Calculations on Sb substituting for Ge in A15 Mo3Ge [Pm-3n] (1 in 8) with r2SCAN+SOC yield a density of states within about 0.4 eV of the Fermi energy of 0.492 states/eV per atom.

Calculations on the point defect Ag_Ni in Pd₇Ni [Fm3̄m] (1-in-4 replacement) with r²SCAN (remark: doubtful) yield a total spin magnetic moment of the cell of 12.67 μ_B.

With DFT-LDA, we obtain for the point defect As_Sn in Mg₆GaSn [P4/mmm] (1-in-8 replacement) (remark: doubtful: it includes the strain energy of another functional's geometry) a substitutional energy of -0.20 eV.

Calculations on Ti₃Pd₇ (100) [C2/m] (13.7 Å thick film) with GGA-PBEsol (remark: doubtful: the average over energy may be far from the value at the Fermi level itself, and can even change the other way) yield a density of states within about 0.2 eV of the Fermi energy of 0.787 states/eV per atom.

Calculations on KInSe [Cmcm] with HSE (remark: doubtful: it includes the strain energy of another functional's geometry) yield a ΔHf of -0.90 eV per atom.

Calculations on Sc substituting for Ca in cubic antiperovskite Ca3GeO [Pm-3m] (1 in 24) with AM05 yield a computed E_gap (HOMO-LUMO) of 0.000 eV.

With HISS, we obtain for Mn substituting for Au in Au2AgAlTe4 [I-42m] (1 in 8) a total spin magnetic moment of the cell of 3.671 μ_B and a maximum spin magnetic moment on a single atom of 4.603 μ_B.

Calculations on a sheet of rhombohedral Bi2Te3 [R-3m] (3 layers) with DFT-LDA yield a computed bandgap of 0.52 eV. As measured, Bi2Te3 (R-3m) has a band gap of 0.1 eV (film, 2 layers, Scanning tunnelling spectroscopy).

Calculations on CaCoSb₂ (100) [P4/nmm] (8.5 Å thick film) with r2SCAN+rVV10 yield a net magnetic moment μ of 0.49 μB/atom.

With rev-vdW-DF2, we obtain for a (001) film of Hf4VC5 (about 11 Å thick ({100} on the underlying cubic axes), with Si for the outermost C) (remark: doubtful) a density of states within about 0.2 eV of the Fermi energy of 0.484 states/eV per atom.

With HISS, we obtain for the point defect Mo_Nb in NbVO₅ [Pmn2₁] (12.5% Mo-doped) (remark: doubtful: differences from other cells or methods may come from unequal k-meshes, smearings or other settings) a maximum spin magnetic moment on a single atom of 0.759 μ_B.

With r²SCAN, we obtain for Cu₂ZrF₈ [I422] a ΔHf of -2.80 eV per atom.

With HISS, we obtain for InAu₂Sb (112̄0) [R3̄m] (4.2 Å thick film) a WF of 4.25 eV.

With HSE, we obtain for the point defect V_Zr⁰ in ZrTi₃Ge₂ [I4mm] (30-atom simulation cell, with respect to the elemental phases) (remark: doubtful: it includes the strain energy of another functional's geometry) a formation energy of 4.44 eV.

With HISS, we obtain for ZrTa₃Ga₂ [Fmm2] a density of states within about 0.2 eV of the Fermi energy of 0.407 states/eV per atom.

Calculations on Hf2PtSi3 [Fmmm] with HSE (remark: doubtful: it includes the strain energy of another functional's geometry) yield a ΔHf of -0.77 eV per atom.

With r²SCAN, we obtain for HfZrMo₂Si₂ [Pmn2₁] a mean Zr–neighbor distance (9 nearest neighbors) of 2.893 Å.

Calculations on the point defect P_Se (next to 4 Mo) in Chevrel-phase NaMo₆Se₈ (1-in-16 replacement) with r²SCAN yield an a-axis lattice constant of 9.641 Å, a c of 11.72 Å, an average nearest-neighbor distance at the 4-coordinate dopant site of 2.455 Å and a relative change in volume per atom of -1.685 %.

With PBEsol+D3(BJ), we obtain for Ag₇AuGa₂Sb [Cm] (remark: doubtful: it includes the strain energy of another functional's geometry) an E_mix (ref. Au₈Ga₂Sb and Ag₈Ga₂Sb, both C2/m) of -20.71 meV per atom.

Calculations on the point defect V_S⁰ (site 2 of 8) in Zr₂WMoS₈ [Pm] (supercell of 24 atoms) with r2SCAN+D3(BJ) yield a mean radial shift ⟨Δr⟩ of the defect's first neighbours (negative if inward) of 0.181 Å and a maximum change in position of a host atom of 0.426 Å.

Calculations on a (100) film of CoPt2Ni (about 9 Å thick ({110} on the underlying tetragonal axes), with Sn for the outermost Pt) with GGA-PBEsol yield a WF of 4.49 eV.

With r²SCAN, we obtain for La₃Pd₂CuIn₃ (101̄0) [P6̄2m] (19.7 Å thick film) a mean nearest-neighbour distance of 2.917 Å, an extent of the slab's atomic coordinates along the surface normal of 18.51 Å and a shortest interatomic distance d_min of 2.768 Å.

Calculations on Ag₁₂InAu₃ [Im3̄m] with PET-OMat-S (machine-learned potential) yield a Hill shear modulus of 21.76 GPa, a polycrystalline Young's modulus (Hill) of 60.75 GPa, a highest Gamma-point phonon wavenumber of the calculated cell of 152.4 1/cm, an E_mix (ref. Ag₃In and Ag₃Au, both Pm3̄m) of -8.407 meV per atom, a VRH Poisson's ratio of 0.396 and an aggregate compressional wave velocity VP of 3.320 km/s.

With HSE, we obtain for V₄CrCo (110) [P4/mmm] (4.1 Å thick film) a WF of 4.46 eV.